Simulation summary

Compound & Space group & Method & Remark & Result & observed \\
\hline
KGdAg4 & F-43m & r²SCAN & - & largest atomic moment 7.40 μB; magnetisation 0.00 T; size of the spin polarisation at Fermi level 0.0 %; lead of parallel spins over the best other order -13 meV per magnetic atom & - \\
rhombohedral Cs$_2$Co$_2$O$_5$ & R32, No. 155 & r2SCAN+U & - & largest atomic moment 2.79 μB; magnetisation 0.00 T & - \\
tetragonal RbNaMn$_2$P$_2$ & P4/nmm, No. 129 & r2SCAN+rVV10 & - & largest atomic moment 3.81 μB; magnetisation 0.00 T; lead of parallel spins over the best other order -507 meV per magnetic atom & - \\
monoclinic Cs$_7$Co$_2$O$_6$(O$_2$)$_2$ & Cm, No. 8 & r2SCAN+U & - & largest atomic moment 2.90 μB; magnetisation 0.00 T; lead of parallel spins over the best other order -21 meV per magnetic atom & - \\
Fe3Pt & Fm-3m & GGA-PBE & - & largest atomic moment 2.90 μB; magnetisation 1.98 T; size of the spin polarisation at Fermi level 56 %; lead of parallel spins over the best other order 109 meV per magnetic atom & Fe3Pt (Cu3Au (L1_2) type, ordered, Pm-3m): saturation moment per atom = 2.2 μB (extrapolated to 0 K, magnetization); Fe3Pt (Pm-3m): ordered moment = 2.7 μB (for Fe) \\
GdMg8Ru & P4/mmm & GGA-PBE & - & largest atomic moment 6.98 μB; magnetisation 0.37 T; size of the spin polarisation at Fermi level 0.0 %; lead of parallel spins over the best other order 0.0 meV per magnetic atom & - \\
orthorhombic FeNiAs$_2$ & Pmn2$_1$, No. 31 & r²SCAN & - & largest atomic moment 2.04 μB; magnetisation 0.40 T; size of the spin polarisation at Fermi level 56 %; lead of parallel spins over the best other order 24 meV per magnetic atom & - \\
orthorhombic Ba$_2$Mn$_2$SnSb$_3$ & Immm, No. 71 & r²SCAN & - & largest atomic moment 4.18 μB; magnetisation 0.00 T; size of the spin polarisation at Fermi level 0.0 %; lead of parallel spins over the best other order -307 meV per magnetic atom & - \\
FeAl2O4 & Fd-3m & r²SCAN & - & largest atomic moment 3.24 μB; magnetisation 0.00 T; lead of parallel spins over the best other order -25 meV per magnetic atom & - \\
Cu5O2(PO4)2 & P-1 & r²SCAN & - & largest atomic moment 0.65 μB; magnetisation 0.00 T; lead of parallel spins over the best other order -25 meV per magnetic atom & - \\
cubic LiInCr$_4$O$_8$ & F$\bar{4}$3m, No. 216 & r2SCAN+U & the magnetic order is undecided & largest atomic moment 2.42 μB; magnetisation 0.00 T; lead of parallel spins over the best other order -15 meV per magnetic atom & - \\
trigonal KAg$_3$Mn(CN)$_6$ & P312, No. 149 & r²SCAN & - & largest atomic moment 4.22 μB; magnetisation 0.00 T; lead of parallel spins over the best other order -1 meV per magnetic atom & - \\
Mg6RhO8 & Fm-3m & r²SCAN & the magnetic order is undecided & largest atomic moment 0.58 μB; magnetisation 0.00 T; lead of parallel spins over the best other order 0.0 meV per magnetic atom & - \\
orthorhombic MnNi$_4$P & Pmn2$_1$, No. 31 & r²SCAN & - & largest atomic moment 3.76 μB; magnetisation 0.93 T; size of the spin polarisation at Fermi level 24 %; lead of parallel spins over the best other order 44.5 meV per magnetic atom & - \\
TiCd & P4/mmm & r²SCAN & - & largest atomic moment 0.98 μB; magnetisation 0.38 T; size of the spin polarisation at Fermi level 28 %; lead of parallel spins over the best other order 0.0 meV per magnetic atom & - \\
orthorhombic Mn ferrite & Pmma, No. 51 & r²SCAN & the magnetic order is undecided & largest atomic moment 3.68 μB; magnetisation 0.63 T; size of the spin polarisation at Fermi level 30 %; lead of parallel spins over the best other order -247 meV per magnetic atom & MnFe2O4 (spinel, Fd-3m): ordered moment = 4.6 μB (for Mn, 4.2 K, tetrahedral A site, neutron diffraction), saturation magnetisation = 0.5 T (293 K) \\